DFT results

Crystal & Symmetry & Theory & Remark & Result & measured \\
\hline
GaCuNa₂O₄ & P2/m & r²SCAN+U & - & largest atom-resolved magnetic moment 0.97 μB; magnetization 0.00 T; energy advantage of parallel spin alignment over the best alternative arrangement -21 meV per magnetic atom & - \\
Cr₈Fe₃MgO₁₆ & P4̄m2 & r²SCAN+U & the magnetic order is undecided & largest atom-resolved magnetic moment 3.32 μB; magnetization 0.00 T & - \\
Fe₃Sr₃SbSi₂O₁₄ & P321 & r²SCAN+U+rVV10 & the magnetic order is undecided & largest atom-resolved magnetic moment 3.83 μB; magnetization 0.19 T; energy advantage of parallel spin alignment over the best alternative arrangement -16 meV per magnetic atom & ordered moment 4.31 μB (for Fe, 1.8 K, neutron powder diffraction) \\
Ti3Al2 & I4/mmm & r2SCAN & - & largest atom-resolved magnetic moment 0.69 μB; magnetization 0.00 T; absolute value of the spin polarization at EF 0.00 %; energy advantage of parallel spin alignment over the best alternative arrangement -32 meV per magnetic atom & - \\
MnNa₂TeO₆ & R3 & r²SCAN+U & the magnetic order is undecided & largest atom-resolved magnetic moment 2.64 μB; magnetization 0.29 T; energy advantage of parallel spin alignment over the best alternative arrangement 0.0 meV per magnetic atom & - \\
Co₁₂GdB₆ & R3̄m & r2SCAN & - & largest atom-resolved magnetic moment 7.14 μB; magnetization 0.16 T; absolute value of the spin polarization at EF 30 %; energy advantage of parallel spin alignment over the best alternative arrangement -10 meV per magnetic atom & ordered moment 6.9 μB (for Gd, 4 K, neutron diffraction), saturation moment per atom 0.0942 μB (4.2 K, at 5 T) \\
Rh₆Sr₅O₁₈ & Im3̄ & r2SCAN & - & largest atom-resolved magnetic moment 0.60 μB; magnetization 0.00 T; absolute value of the spin polarization at EF 0.00 %; energy advantage of parallel spin alignment over the best alternative arrangement -10 meV per magnetic atom & - \\
Ba2NiWO6 & Fm-3m & r2SCAN & - & largest atom-resolved magnetic moment 1.68 μB; magnetization 0.00 T; energy advantage of parallel spin alignment over the best alternative arrangement -21 meV per magnetic atom & ordered moment 2.3 μB (perovskite, for Ni, neutron diffraction) \\
Ba3CoTa2O9 & P-3m1 & r²SCAN+U & the magnetic order is undecided & largest atom-resolved magnetic moment 2.65 μB; magnetization 0.00 T; energy advantage of parallel spin alignment over the best alternative arrangement 0.0 meV per magnetic atom & saturation moment per atom 0.1033 μB (hexagonal (trigonal) triple perovskite, powder, 2.1 K, magnetisation isotherm) \\
CoNb3Se6 & P6322 & r2SCAN & - & largest atom-resolved magnetic moment 2.12 μB; magnetization 0.00 T; absolute value of the spin polarization at EF 0.00 %; energy advantage of parallel spin alignment over the best alternative arrangement -16 meV per magnetic atom & - \\
Ga₂CoY & Cmmm & r2SCAN & - & largest atom-resolved magnetic moment 1.22 μB; magnetization 0.00 T; absolute value of the spin polarization at EF 0.00 %; energy advantage of parallel spin alignment over the best alternative arrangement -66 meV per magnetic atom & - \\
Cr₃Cu₃Te₈ & R3̄m & r2SCAN & - & largest atom-resolved magnetic moment 3.04 μB; magnetization 0.00 T; absolute value of the spin polarization at EF 0.00 %; energy advantage of parallel spin alignment over the best alternative arrangement -14 meV per magnetic atom & - \\
Sr₂FeMoO₆ (SFMO) & I4/m & r²SCAN+U & - & largest atom-resolved magnetic moment 3.95 μB; magnetization 0.38 T; absolute value of the spin polarization at EF 100 %; energy advantage of parallel spin alignment over the best alternative arrangement 10 meV per magnetic atom & saturation magnetisation 0.339 T (tetragonal double perovskite, low-temperature limit) \\
Cd3Ru2O9 & P-1 & r2SCAN & - & largest atom-resolved magnetic moment 0.79 μB; magnetization 0.00 T; energy advantage of parallel spin alignment over the best alternative arrangement -53 meV per magnetic atom & - \\
Zn₅Fe₃ & P4/mmm & r2SCAN & - & largest atom-resolved magnetic moment 2.83 μB; magnetization 0.89 T; absolute value of the spin polarization at EF 52 %; energy advantage of parallel spin alignment over the best alternative arrangement 5 meV per magnetic atom & - \\
CsCl-type GdAl & Pm-3m & r2SCAN & - & largest atom-resolved magnetic moment 7.28 μB; magnetization 0.00 T; absolute value of the spin polarization at EF 0.00 %; energy advantage of parallel spin alignment over the best alternative arrangement -57 meV per magnetic atom & - \\
BaRh2 & Fd-3m & r²SCAN+rVV10 & - & largest atom-resolved magnetic moment 0.28 μB; magnetization 0.10 T; absolute value of the spin polarization at EF 33 %; energy advantage of parallel spin alignment over the best alternative arrangement 9 meV per magnetic atom & - \\
MoY₃O₇ & C222₁ & r²SCAN+U & the magnetic order is undecided & largest atom-resolved magnetic moment 0.53 μB; magnetization 0.08 T; energy advantage of parallel spin alignment over the best alternative arrangement 0.0 meV per magnetic atom & - \\
Ba₆YMnB₆O₁₈ & P1̄ & r²SCAN+U & the magnetic order is undecided & largest atom-resolved magnetic moment 3.42 μB; magnetization 0.11 T; energy advantage of parallel spin alignment over the best alternative arrangement 0.0 meV per magnetic atom & - \\
MnMg₆CaO₈ & P4/mmm & r²SCAN+U & - & largest atom-resolved magnetic moment 4.11 μB; magnetization 0.00 T; energy advantage of parallel spin alignment over the best alternative arrangement -52 meV per magnetic atom & - \\
CuCr₂O₄ (copper chromite) & I4₁/amd & HSE06 & - & largest atom-resolved magnetic moment 2.43 μB; magnetization 0.00 T; energy advantage of parallel spin alignment over the best alternative arrangement -11 meV per magnetic atom & ordered moment 2.61 μB (for Cr, the total of its ferrimagnetic and antiferromagnetic components, at 2 K, by neutron diffraction, on a powder), net moment 0.104 μB/atom (at 2 K, by SQUID magnetometry, on a powder) \\
Ba7Tl3O2 & Cmmm & r²SCAN+rVV10 & - & largest atom-resolved magnetic moment 0.14 μB; magnetization 0.02 T; absolute value of the spin polarization at EF 29 % & - \\
CsNiAsO4 & R-3 & r²SCAN+U & - & largest atom-resolved magnetic moment 1.72 μB; magnetization 0.00 T; energy advantage of parallel spin alignment over the best alternative arrangement -5 meV per magnetic atom & - \\
Fe6Ga2Al & C2/m & r2SCAN & - & largest atom-resolved magnetic moment 2.70 μB; magnetization 1.57 T; absolute value of the spin polarization at EF 12 %; energy advantage of parallel spin alignment over the best alternative arrangement 66 meV per magnetic atom & - \\